* zirconium disulfide (#225): DFT (PBEsol) density 4.351 g/cm³, mean distance to the nearest neighbour 2.680 Å, lattice constant a 6.190 Å, shortest distance from Zr to another atom 2.680 Å; vs experiment: ZrS2 (hexagonal, P-3m1): density = 3.82 g/cm³ (298 K)
* manganese copper arsenide MnCu₇As₄ (#38): DFT (PBE) density 7.573 g/cm³, mean distance to the nearest neighbour 2.482 Å, lattice constant a 3.846 Å, lattice constant b 7.651 Å, lattice constant c 11.92 Å, mean distance from the As site to its 9 nearest neighbours 2.617 Å
* TiSi3O8 (P-4m2): r2SCAN meta-GGA density 1.937 g/cm³, mean distance to the nearest neighbour 1.625 Å, lattice constant a 5.377 Å, lattice constant c 7.714 Å, mean distance from the Ti site to its 4 nearest neighbours 1.787 Å
* Al₂PAs (#156): DFT-LDA density 3.118 g/cm³, mean distance to the nearest neighbour 2.382 Å, lattice constant a 3.910 Å, lattice constant c 6.429 Å, mean distance from the Al site to its 4 nearest neighbours 2.400 Å
* aluminum gallium sulfide AlGaS₃ (#161): DFT (PBE) density 3.523 g/cm³, mean distance to the nearest neighbour 2.408 Å, lattice constant a 6.151 Å, lattice constant c 16.65 Å, mean distance from the Al site to its 6 nearest neighbours 2.436 Å
* beryllium chromium nitride BeCrN₂ (#194): DFT (PBEsol) density 5.275 g/cm³, mean distance to the nearest neighbour 1.902 Å, lattice constant a 2.625 Å, lattice constant c 9.394 Å, mean distance from the Cr site to its 6 nearest neighbours 1.948 Å
* SiC (Imm2): DFT (PBEsol) density 3.153 g/cm³, mean distance to the nearest neighbour 1.803 Å, lattice constant a 2.881 Å, lattice constant b 3.097 Å, lattice constant c 14.20 Å, mean distance from the C site to its 4 nearest neighbours 1.813 Å; vs experiment: SiC (phase not stated): density = 3200 kg/m³ (filament)
* chalcopyrite silver aluminum sulfide (#122): DFT (PBE) density 3.820 g/cm³, mean distance to the nearest neighbour 2.351 Å, lattice constant a 5.740 Å, lattice constant c 10.50 Å, mean distance from the S site to its 4 nearest neighbours 2.425 Å; vs experiment: density = 3.94 g/cm³ (chalcopyrite), a = 5.707, c = 10.28 Å (chalcopyrite, 298 K)
* GaB2As3 (P3m1): DFT (PBEsol) density 5.329 g/cm³, mean distance to the nearest neighbour 2.125 Å, lattice constant a 3.572 Å, lattice constant c 17.83 Å, mean distance from the B site to its 4 nearest neighbours 2.138 Å
* NiBi2SnO6 (R3): DFT (PBEsol) density 8.857 g/cm³, mean distance to the nearest neighbour 2.104 Å, lattice constant a 5.673 Å, lattice constant c 13.95 Å, mean distance from the Ni site to its 6 nearest neighbours 2.072 Å
* tin germanide SnGe (#194): DFT (PBEsol) density 6.697 g/cm³, mean distance to the nearest neighbour 2.875 Å, lattice constant a 3.992 Å, shortest distance from Sn to another atom 2.875 Å
* WReS2Se2 (R3m): PBE+D3(BJ) density 8.880 g/cm³, mean distance to the nearest neighbour 2.443 Å, lattice constant a 3.190 Å, lattice constant c 37.70 Å, mean distance from the W site to its 6 nearest neighbours 2.468 Å
* indium gallium arsenide InGaAs₂ (#39): r2SCAN meta-GGA density 5.450 g/cm³, mean distance to the nearest neighbour 2.500 Å, lattice constant a 8.348 Å, lattice constant b 8.325 Å, lattice constant c 11.73 Å
* copper aluminate (#227): DFT (PBEsol) density 4.565 g/cm³, mean distance to the nearest neighbour 1.918 Å, lattice constant a 8.084 Å, mean distance from the Cu site to its 4 nearest neighbours 1.949 Å; vs experiment: density = 4.6 g/cm³ (spinel, X-ray density), a = 8.086 Å (cubic spinel, 298 K)
* K₂MnPI (#46), opposite spins on successive (110) layers: DFT (PBE) density 2.886 g/cm³, mean distance to the nearest neighbour 2.890 Å
* zinc indium aluminum oxide Zn₂InAl₃O₈ (#166): DFT (PBEsol) density 5.258 g/cm³, mean distance to the nearest neighbour 1.947 Å, lattice constant a 5.795 Å, lattice constant c 14.81 Å, mean distance from the In site to its 6 nearest neighbours 2.119 Å
* ZrHfSiGe (#25): DFT (PBEsol) density 8.556 g/cm³, mean distance to the nearest neighbour 2.718 Å, lattice constant a 3.902 Å, lattice constant b 7.544 Å, lattice constant c 4.884 Å, mean distance from the Hf site to its 10 nearest neighbours 2.920 Å
* In2GaAlN4 (P3m1), P3m1 order with 30% unlike pairs: DFT (PBE) density 5.843 g/cm³, mean distance to the nearest neighbour 2.000 Å, lattice constant a 3.368 Å, lattice constant c 22.12 Å
* intermetallic CaMn₂Pb₂ (#139): DFT (PBE) (remark: not the ground state) density 7.375 g/cm³, mean distance to the nearest neighbour 2.914 Å, lattice constant a 4.505 Å, lattice constant c 12.52 Å, mean distance from the Pb site to its 5 nearest neighbours 2.822 Å
* MgCd₂GeO₄ (#38): DFT (PBE) density 5.574 g/cm³, mean distance to the nearest neighbour 2.037 Å, lattice constant a 3.711 Å, lattice constant b 6.642 Å, mean distance from the Ge site to its 4 nearest neighbours 1.962 Å
* CaF2-type nickel disilicide: DFT (PBE) density 4.730 g/cm³, mean distance to the nearest neighbour 2.357 Å, lattice constant a 5.443 Å, mean distance from the Ni site to its 8 nearest neighbours 2.357 Å; vs experiment: density = 4.83 g/cm³ (cubic, 298 K), a = 5.406 Å (cubic)
* tantalum titanium carbide Ta₂TiC₃ (#164): DFT (PBE) density 11.31 g/cm³, mean distance to the nearest neighbour 2.212 Å, lattice constant a 3.141 Å, lattice constant c 7.661 Å, mean distance from the Ta site to its 6 nearest neighbours 2.226 Å
* intermetallic AgGa (#166): DFT (PBEsol) density 8.900 g/cm³, mean distance to the nearest neighbour 2.789 Å, lattice constant a 2.941 Å, lattice constant c 13.27 Å, mean distance from the Ga site to its 12 nearest neighbours 2.865 Å
* yttrium scandate (#62): DFT (PBE) density 4.825 g/cm³, mean distance to the nearest neighbour 2.132 Å, lattice constant a 5.741 Å, lattice constant b 7.995 Å, lattice constant c 5.454 Å, shortest distance from Sc to another atom 2.093 Å; vs experiment: density = 4.931 g/cm³ (perovskite, from unit-cell volume)
* strontium cobalt arsenide SrCo₂As₂ (#139): DFT (PBE) density 6.425 g/cm³, mean distance to the nearest neighbour 2.520 Å, lattice constant a 3.977 Å, lattice constant c 11.61 Å, mean distance from the Co site to its 4 nearest neighbours 2.330 Å; vs experiment: a = 3.947, c = 11.773 Å (ThCr2Si2-type body-centred tetragonal, diffraction)
* lithium hexafluoromanganate(IV) (#162): DFT (PBEsol) density 3.461 g/cm³, mean distance to the nearest neighbour 1.861 Å, lattice constant a 4.831 Å, lattice constant c 4.339 Å, shortest distance from Mn to another atom 1.816 Å
* A-type yttrium oxide: DFT (PBEsol) density 5.659 g/cm³, mean distance to the nearest neighbour 2.257 Å, lattice constant a 3.637 Å, lattice constant c 5.785 Å, shortest distance from Y to another atom 2.185 Å; vs experiment: Y2O3 (Ia-3): density = 5061 kg/m³ (single crystal, 300 K)
* RbBr₂I (#123): DFT (PBEsol) density 2.784 g/cm³, mean distance to the nearest neighbour 2.883 Å, lattice constant a 5.090 Å, lattice constant c 8.570 Å, mean distance from the I site to its 2 nearest neighbours 3.070 Å; vs experiment: RbBr2I (phase not stated): density = 3.84 g/cm³
* trigonal lithium niobate, relaxed from the Cc phase: DFT (PBE) density 4.506 g/cm³, mean distance to the nearest neighbour 1.924 Å, lattice constant a 5.190 Å, lattice constant c 14.02 Å, shortest distance from Nb to another atom 1.884 Å; vs experiment: density = 4.628 g/cm³ (ilmenite, single crystal), a = 5.15, c = 13.864 Å (single crystal, 298 K, congruent composition)
* zinc-blende InP (F-43m): DFT-LDA density 4.881 g/cm³, mean distance to the nearest neighbour 2.525 Å, lattice constant a 5.832 Å, mean distance from the In site to its 4 nearest neighbours 2.525 Å; vs experiment: density = 4.8 g/cm³ (given as specific gravity), a = 5.9 Å (zincblende, 298 K)
* barium tantalum zirconium oxide Ba₂TaZrO₆ (#123): DFT (PBEsol) density 7.590 g/cm³, mean distance to the nearest neighbour 2.217 Å, lattice constant a 4.123 Å, lattice constant c 8.274 Å, mean distance from the Zr site to its 6 nearest neighbours 2.083 Å
* ScSbTe₃ (#71): DFT (PBE) density 5.846 g/cm³, mean distance to the nearest neighbour 2.961 Å, lattice constant a 4.214 Å, lattice constant b 6.238 Å, lattice constant c 23.75 Å, mean distance from the Sc site to its 6 nearest neighbours 3.037 Å